DFT results

Within r2SCAN, tetragonal Sr-Zr-Au compound SrZrAu2 (P4/mmm) (with the lattice vectors of SrZrPt2) is found to have a resistivity times mean free path, ρλ (in the basal plane) of 8.640 10⁻¹⁶ Ω m² and a resistivity times mean free path, ρλ (along c) of 34.14 10⁻¹⁶ Ω m².

CdI2-type silicon(IV) sulfide (P-3m1) (+1% uniaxial deformation along [11-20], cell otherwise fixed) was studied in r²SCAN+D3(BJ) (remark: without LO-TO splitting), where its top optical phonon equals 573 cm-1. Experiment gives unstrained SiS2 (bulk chain structure of edge-sharing tetrahedra, Ibam) a highest zone-centre phonon of 630 cm⁻¹ (Raman).

BaPdSb (P-6m2) was studied in r2SCAN (remark: doubtful: two programs disagree under PBEsol), where its phonon-limited resistivity at 300 K equals 30 μΩ cm.

rhombohedral silver gallium ditelluride (R3m) was studied in PBEsol (remark: without LO-TO splitting), where its top optical phonon equals 213 cm-1.

tetragonal BaBe2Sb2 (barium beryllium antimonide) (I4/mmm) was studied in SCAN, where its density of states within about 0.2 eV of the Fermi level equals 0.057 states/eV per atom.

Within r2SCAN, monoclinic KNa2POS3 (Cm) is found to have a volume of 22 Å³/atom.

Within MS2, α-NaFeO2-type SrHfN2 is found to have a volume of 14 Å³/atom.

monoclinic Pt-Pd-Au compound Pt8PdAu3 (C2/m) was studied in PBEsol, where its mean distance from Pd to its 12 nearest neighbours equals 2.806 Å and its mean distance from Au to its 12 nearest neighbours equals 2.812 Å.